First-principles data

Ge2H4O2SSe (space group Pc, no. 7), at 4 GPa / r2SCAN+D3(BJ) / effective mass of electrons 0.65 m_0
Ge3SnC4 (space group Pm) / r2SCAN meta-GGA / crystallographic density Dx 5.616 g/cm3 / mean distance to the closest neighbouring atom 1.822 Å / lattice constant a 4.765 Å / lattice parameter b 2.924 Å / unit-cell edge length c 8.187 Å / conventional unit cell angle β 94.32 deg
Cu6Fe2SnS8 (space group P-4m2, no. 115), -1.5% biaxial strain in the (001) plane / PET-OMat-S (machine-learned potential) (remark: not the ground state) / cell volume per atom 17.7 Å^3/atom [lab value: unstrained Cu6Fe2SnS8 (P-4m2): volume = 18.22 Å³/atom (diffraction)]
Rb2TeO2F4 (space group I4/m, no. 87), -0.75% uniaxial strain along [100] / DD-r2SCANH / calculated direct gap Eg,dir 8.718 eV / median optical transition energy E_med 19.03 eV
AuTaBr6 (space group R-3, no. 148), at 2 GPa / DFT (PBEsol) / calculated electronic band gap 0.70 eV
FeCo3Pt (space group P2_1/m, no. 11), at 4 GPa / PBEsol+DMFT / maximum long-time d-shell magnetic moment in the paramagnetic phase 2.295 μB / largest instantaneous d-shell magnetic moment 2.644 μB
Cr2Rh3 (space group I4/mmm, no. 139), +4.5% shear strain between [110] and [001] / r2SCAN meta-GGA / D(E) averaged from about 0.2 eV below to about 0.2 eV above EF 0.927 states/eV per atom / energy relative to the unstrained structure 13.62 meV atom⁻¹ / shear stress τ 7.431 GPa
SnGeSTe (space group Pm), +3% uniaxial strain along [010], other dimensions held / vdW-DF-C09 / effective mass of electrons 0.25 m_0